Formula	Space group	experiment	Method	Atomic volume [Å³ per atom]
NaHF2	R-3m	volume = 11.98 Å³/atom (diffraction)	PBEsol	12
N5 W3 Zr2	R$\bar{3}$m, #166	-	PBE	11